Calculated properties

At the DFT-PBE level, Al₂CuAg (P6̄m2) shows an average DOS within approximately ±0.2 eV of the Fermi level of 0.253 states/eV per atom.
At the DFT-PBEsol level, ordered Al₁.₅Ga₀.₅O₃ (Cm) (-1.5% biaxial strain in the (010) plane) (remark: doubtful) shows a hole conductivity effective mass (directional harmonic mean) of 3.913 mₑ.
According to BLYP, a sheet of BiSb5Se2Te7 (remark: doubtful) has a VBM depth below vacuum of 4.94 eV.
In experiments on SnCu3 (Pmmn), the volume is 14.05 Å³/atom (diffraction). According to r2SCAN+D3(BJ), ε-SnCu₃ (Pmmn) has a volume of 13.7 Å3/atom.
According to DFT (LDA), Hg₅LiO₃F₅ (R3m) (on the lattice of LiCd5O3F5) (remark: doubtful) has an average DOS within approximately ±0.4 eV of the Fermi level of 0.123 states/eV per atom.
According to PBE+D3(BJ), Hf₂ZrS₄Se₂ (P3m1) (-1% biaxial strain in the (0001) plane) (remark: doubtful: the gap is so narrow that the bands may be inverted) has a CBM effective mass of 0.46 mₑ.
At the MACE-MPA-0 (machine-learned potential) level, ordered In₀.₆Al₀.₄P₀.₂Sb₀.₈ (R3m) shows an elastic stiffness constant C44 of 17.71 GPa.
According to DFT-r2SCAN, SnNiAg₂ (Pm) (+2.25% biaxial strain in the (001) plane, other dimensions held) has a calculated band gap Eg of 0.00 eV.
At the PBE+D3(BJ) level, ordered W₀.₅Mo₀.₅Se₂ (P6̄m2) (-1.2% biaxial strain in the (0001) plane) shows a lowest optical phonon frequency at Γ (imaginary shown as negative) of 29.48 cm-1, a relative permittivity εr (electronic contribution, averaged over directions) of 13.70 and a n∞ (orientational average) of 3.702.
According to DFT-PBE, CuNiCo (C2) has an average DOS within approximately ±0.2 eV of the Fermi level of 1.142 states/eV per atom, a spin polarisation near the Fermi level of -72.33 % and a maximum spin magnetic moment on a single atom of 1.727 μ_B.
Measurements on ZnS (phase not stated) find a formation enthalpy of -206 kJ/mol (298 K). According to DFT-r2SCAN, 6H-ZnS (P63mc) (started as P63mc (form 2)) (remark: doubtful: it includes the strain energy of another functional's geometry) has a heat of formation of -0.98 eV/atom.
At the Stillinger-Weber (force field) level, ZnCd₂S₂Se (P3m1) (+3.6% uniaxial strain along [11-20], other dimensions held) shows a strain energy of 11.47 meV atom⁻¹ and a uniaxial stress (tension positive) of 4.094 GPa.